* LaSb<sub>2</sub>FeO<sub>6</sub> (space group #146): SCAN largest on-site spin moment 4.075 μB
* Ti<sub>3</sub>C<sub>2</sub>Si (space group #194), +0.8% (0001) biaxial strain: PBEsol cell parameter a 3.068 Å, unit-cell parameter c 17.50 Å, crystallographic density D<sub>x</sub> 4.556 g/cm3, mean nearest-neighbor separation 2.198 Å, minimum distance from Ti to its nearest neighbors 2.082 Å, longest center-to-vertex distance in the Ti coordination polyhedron 2.177 Å [measured: unstrained Ti3C2Si (312 MAX phase, hexagonal, P63/mmc): a = 3.067, c = 17.672 Å (300 K, powder XRD); unstrained Ti3C2Si (P63/mmc): density 4.53 g/cm³ (ceramic)]
* ScFeGe (space group P-62m), spins alternating (0001) planes: PBE crystallographic density D<sub>x</sub> 5.936 g/cm3, mean nearest-neighbor separation 2.585 Å
* GdCuInO4 (space group I4mm), at 4 GPa: PBEsol net magnetization 1.00 μ_B/atom
* ilmenite-type MnGeO<sub>3</sub> (space group #148), uniaxial [0001] strain of -3.6%, laterally clamped: HSE06 calculated E<sub>g</sub> 3.52 eV
* PbYPS (space group #123), +2.4% biaxial strain in (001), no Poisson relaxation: SevenNet-0 (machine-learned potential) (remark: without LO-TO splitting) top zone-centre optical mode 202 cm^-1
* InB<sub>7</sub>N<sub>8</sub> (space group #8): PET-OMAD-S+D3(BJ) (machine-learned potential) formation energy per atom -0.94 eV atom⁻¹
* Sn<sub>4</sub>AuIn<sub>4</sub>Ag (space group #5): PET-OMat-S (machine-learned potential) formation energy per atom -0.07 eV atom⁻¹
* GaInZn<sub>2</sub>O<sub>5</sub> (space group #194), +1.5% (0001) biaxial strain: PBE lattice strain perpendicular to the (0001) planes -1.352 %
* ZrSiC<sub>2</sub> (space group #160), P = 7.5 GPa: PBEsol cell parameter a 3.240 Å, unit-cell parameter c 66.55 Å, crystallographic density D<sub>x</sub> 4.720 g/cm3, mean nearest-neighbor separation 1.954 Å, minimum distance from Zr to its nearest neighbors 2.073 Å, longest center-to-vertex distance in the Zr coordination polyhedron 2.215 Å
* Hf4ZrN5 (space group Immm), +1% biaxial strain in the (001) plane: PBEsol calculated E<sub>g</sub> 0.00 eV
* In<sub>2</sub>AsP (space group #115), +1.2% (001) biaxial strain: PBEsol cell parameter a 4.281 Å, unit-cell parameter c 5.899 Å, crystallographic density D<sub>x</sub> 5.154 g/cm3, mean nearest-neighbor separation 2.586 Å, minimum distance from In to its nearest neighbors 2.572 Å, longest center-to-vertex distance in the In coordination polyhedron 2.627 Å
* HfSe2, sheet: PBE cell parameter a 3.770 Å, mean nearest-neighbor separation 2.688 Å, thickness t measured between outermost atomic centres 3.154 Å
* Ti<sub>2</sub>S<sub>3</sub>Se, 2D form: LDA density of states within about 0.2 eV of the Fermi energy 0.191 states/eV per atom
* Pd<sub>7</sub>Li (space group #225): LAK (remark: doubtful: it includes the strain energy of another functional's geometry) formation energy per atom -0.01 eV atom⁻¹
* ordered Rb0.5Na0.5PbCl3 (space group P4/mmm, No. 123), at 6 GPa: LDA calculated lowest direct band-gap energy E<sub>dir</sub> 1.614 eV
* β-Mg3As2 (space group P-3m1): r²SCAN C<sub>33</sub> 101.8 GPa, C<sub>44</sub> 26.90 GPa, Hill-averaged Poisson ratio 0.304, polycrystalline longitudinal elastic wave velocity v<sub>l</sub> 5.179 km s⁻¹, shear sound speed (polycrystalline) 2.746 km s⁻¹, Θ<sub>D</sub> (elastic) 330.3 K
* CuBiO2 (space group P3m1), at 8 GPa: GW (G0W0 from PBE) calculated lowest direct band-gap energy E<sub>dir</sub> 1.633 eV
* W2SeTe3 (space group P-6m2), P3m1 order with 15% unlike pairs: optB88-vdW harmonic mean of the directional hole effective masses 0.587 m_0
* Janus SnSSe (space group #156), P = 1 GPa: PBE+D3(BJ) (remark: without LO-TO splitting) top zone-centre optical mode 308 cm^-1
* CoScSi (space group #62): r²SCAN (remark: doubtful: the average over energy may be far from the value at the Fermi level itself, and can even change the other way) density of states within about 0.4 eV of the Fermi energy 0.466 states/eV per atom
* GeSi<sub>3</sub> (space group #160), -2% (0001) biaxial strain: Tersoff (force field) wavenumber of the lowest-lying optical phonon at the Brillouin zone centre (negative if imaginary) 149.0 cm^-1
* HgBi2 (space group P21/c), on the lattice of RhBi2: r²SCAN+rVV10 calculated E<sub>g</sub> 0.00 eV
* Cd4S2SeTe (space group Pmm2): PBE density of states within about 0.2 eV of the Fermi energy 0.144 states/eV per atom